First-principles data

| Formula | Space group | System | Theory | Remark | Result | experiment |
|---|---|---|---|---|---|---|
| SnTa2O6 | P4 | - | r2SCAN with the gap of HSE06, with independent particles | - | highest principal refractive index at 532 nm 2.29 | - |
| Cr2BeSi3 | P3112 | (11-20) surface plane | r2SCAN meta-GGA | - | work function 4.47 eV | - |
| MgCdSb4 | F222 | temperature: 300 | r2SCAN+rVV10 | - | lattice thermal conductivity in its best direction at 300 K by the Boltzmann equation in r2SCAN 2.21 W/(m K); mean lattice thermal conductivity with one isotope of each element at 300 K by the Boltzmann equation in r2SCAN 1.79 W/(m K); share of the heat-carrying phonons' scattering that is by four-phonon collisions at 300 K by the Boltzmann equation in r2SCAN 15.6 %; free path beyond which half of the heat is carried at 300 K by the Boltzmann equation in r2SCAN 75.6 nm; lattice thermal conductivity along a at 300 K by the Boltzmann equation in r2SCAN 1.52 W/(m K); lattice thermal conductivity along b at 300 K by the Boltzmann equation in r2SCAN 1.60 W/(m K) | - |
| WGe2 | I4/mmm | - | r2SCAN meta-GGA | - | spin polarisation of the current, negative for the minority spin 0.00 %; lowest plasma frequency of any direction 2.64 eV; highest plasma frequency of any direction 3.39 eV; resistivity times mean free path 35.9 10⁻¹⁶ Ω m²; resistivity times mean free path, along the best axis 28.5 10⁻¹⁶ Ω m²; resistivity times mean free path, along the worst axis 41.3 10⁻¹⁶ Ω m² | - |
| Na2InGaSn4 | P21 | (130) surface plane | r2SCAN+rVV10 | may be polar | surface energy 0.67 J/m2 | - |
| VOF | P42/m | temperature: 300 | Boltzmann equation in PET-OMat, on a structure that the potential relaxed and DFT didn't | - | mean lattice thermal conductivity at 300 K by the Boltzmann equation in a learned potential 12.86 W/(m K); lattice thermal conductivity in its best direction at 300 K by the Boltzmann equation in a learned potential 20.95 W/(m K); lattice thermal conductivity in its worst direction at 300 K by the Boltzmann equation in a learned potential 8.82 W/(m K); ratio of the best direction's lattice thermal conductivity to the worst's at 300 K by the Boltzmann equation in a learned potential 2.38; mean lattice thermal conductivity with one isotope of each element at 300 K by the Boltzmann equation in a learned potential 12.86 W/(m K); mean width of the phonons, as a share of their frequency, at 300 K by the Boltzmann equation in a learned potential 1.40 % | - |
| Zn4(NH2)4ClF3 | Cm | - | r2SCAN meta-GGA | - | net moment 0.00 μB/atom | - |
| Pd2AuZn | P4/mmm | - | r2SCAN meta-GGA | - | shear modulus 46 GPa; Young's modulus 126 GPa | - |
| MgRuAlB6 | Pbam | - | r2SCAN+rVV10 | - | energy of formation -0.27 eV/atom | - |
| CaFeN | P4/mmm | temperature: 300 | r2SCAN meta-GGA | without scattering by electrons or spins; metallic, and in good metals electrons carry most of the heat; the lattice part leaves out scattering by electrons, so may be too high | lattice thermal conductivity in its best direction at 300 K by the Boltzmann equation in r2SCAN 69.15 W/(m K); mean lattice thermal conductivity with one isotope of each element at 300 K by the Boltzmann equation in r2SCAN 36.68 W/(m K); lattice thermal conductivity along a at 300 K by the Boltzmann equation in r2SCAN 17.16 W/(m K); lattice thermal conductivity along b at 300 K by the Boltzmann equation in r2SCAN 17.16 W/(m K); lattice thermal conductivity along c at 300 K by the Boltzmann equation in r2SCAN 69.15 W/(m K) | - |
| PbV2O6 | C2/m | - | r2SCAN+U | - | energy of formation -2.16 eV/atom | PbV2O6 (Pnma): formation enthalpy = -1842 kJ/mol, or -2.121 eV/atom (room-temperature solution calorimetry) |
| CsAgTe | C2/m | carriers: both | HSE06 with spin-orbit coupling where it matters, averaged at 300 K, over all directions | - | mean hole mass in HSE06 0.52 mₑ | - |
| GdOBr | P4/nmm | - | r2SCAN+rVV10 | - | free path beyond which half of the heat is carried at 300 K by the Boltzmann equation in r2SCAN 21.1 nm; share of the heat-carrying phonons' scattering that is by four-phonon collisions at 300 K by the Boltzmann equation in r2SCAN 10.5 % | - |
| Zr2RhIrGeTe | Pmm2 | - | Meep, on r2SCAN with the gap of HSE06 | - | wire-grid extinction ratio at 365 nm 52.2 dB; wire-grid transmittance at 365 nm 55 % | - |
| CaBi2O4 | R-3m | - | Meep, on r2SCAN with the gap of HSE06 | - | wire-grid extinction ratio at 193 nm 42.6 dB; wire-grid transmittance at 193 nm 28 % | - |
| Li3UO3N | C2/m | - | r2SCAN meta-GGA | - | net moment 0.00 μB/atom | - |